B2 cesium bromide by HSE06 hybrid DFT (remark: without LO-TO splitting) → highest zone-center phonon 59 cm-1 [experiment: highest zone-centre phonon 76.39 cm⁻¹ (measured phonon dispersion)]